DFT results

orthorhombic Sr3In2P4 in Pnnm; r2SCAN; formation energy -1.02 eV per atom
PbZn12Si5O24 in P1; r2SCANh; formation energy -2.11 eV per atom
L12 YPd3 in Pm-3m; PBEsol; formation energy -0.86 eV per atom [measured: formation enthalpy = -316 kJ/mol (direct synthesis calorimetry)]
LiPd6Pt in Fm-3m; r2SCAN; formation energy -0.20 eV per atom
orthorhombic V72AlGe23N24 in Fmm2; r2SCAN; formation energy -0.80 eV per atom
orthorhombic LiZn3Ga in Cmcm; r2SCAN+rVV10; formation energy -0.12 eV per atom
tetragonal LiBa4CuO4(CO3)2 in I-42m; HSE06; formation energy -2.17 eV per atom
tetragonal Ba2MnO4 in I4/mmm; r2SCAN+U; formation energy -2.62 eV per atom
Li24FeNb7O32 in R3m; r2SCAN; formation energy -2.53 eV per atom
orthorhombic TlBi3O4Cl2 in Amm2; r2SCAN+rVV10; formation energy -1.38 eV per atom
hexagonal BaIr3Ga2 in P6/mmm; r2SCAN; formation energy -0.49 eV per atom
trigonal Ba3FeNb2O9 in P-3m1; r2SCAN; formation energy -2.99 eV per atom